Computed values

According to HISS, N_O (next to 1 Cu) in Ba2CuO3 (space group Immm) (x_N = 6.67%) has a D(E) averaged from about 0.4 eV below to about 0.4 eV above E_F of 0.035 states/eV per atom.

According to GGA-PBEsol, In_Pd⁰ in Pd3In (space group P6_3/mmc) (periodic cell with 24 atoms) has a D(E) averaged from about 0.4 eV below to about 0.4 eV above E_F of 0.481 states/eV per atom.

According to r2SCAN+SOC, V_Ba⁰ (7-fold site) in Ba3MgAg3 (space group P-1) (periodic cell with 28 atoms) has a D(E) averaged from about 0.4 eV below to about 0.4 eV above E_F of 0.666 states/eV per atom.

According to GGA-PBEsol, N_O (site 2 of 4) in Ruddlesden–Popper Sr4Cr3O10 (x_N = 5%) (remark: not the ground state) has a D(E) averaged from about 0.4 eV below to about 0.4 eV above E_F of 0.435 states/eV per atom, a spin polarization near the Fermi level of 76.01 %, a total spin moment m_s of the cell of 10.61 μ_B and a max. atomic spin moment m_s of 1.684 μ_B.

According to AM05, Co6Ni7Cu (space group P3m1) has a D(E) averaged from about 0.4 eV below to about 0.4 eV above E_F of 1.159 states/eV per atom, a spin polarization near the Fermi level of -62.58 % and a max. atomic spin moment m_s of 1.664 μ_B.

According to SG4, V_As⁰ in Ti2NAs (space group R3m) (periodic cell with 28 atoms) has a D(E) averaged from about 0.4 eV below to about 0.4 eV above E_F of 0.451 states/eV per atom.

According to r2SCAN+rVV10, MnCo2Ge (space group Fm-3m) has a D(E) averaged from about 0.4 eV below to about 0.4 eV above E_F of 0.372 states/eV per atom, a spin polarization near the Fermi level of 60.87 % and a max. atomic spin moment m_s of 3.222 μ_B. As measured, it has an ordered moment of 3.25 μB (for Mn, XMCD).

At the HSEsol level, Al_Ti in ordered Zr0.5Ti0.5Se0.5Te1.5 (space group Pm) (1/4 substitution) (remark: doubtful: the average over energy may be far from the value at the Fermi level itself, and can even change the other way) shows a D(E) averaged from about 0.4 eV below to about 0.4 eV above E_F of 0.182 states/eV per atom.